{"formula": "B19 MoPt", "case": "+0.5% uniaxial strain along [001]", "xc": "r²SCAN", "D(E) averaged from about 0.2 eV below to about 0.2 eV above E_F [states/eV per atom]": 0.652, "avg. Fermi velocity v_F [10⁵ m/s]": 4.044, "E(ε) − E(0) [meV atom⁻¹]": 0.422, "uniaxial stress σ (positive in tension) [GPa]": 2.056}
{"formula": "cristobalite-type germanium oxide", "sg": "P4₁2₁2", "case": "+3% biaxial strain in the (110) plane", "xc": "PBE0", "computed smallest direct gap [eV]": 6.191, "observed": "unstrained GeO2 (rutile, P42/mnm): band gap 4.6 eV (single crystal, spectroscopic ellipsometry)"}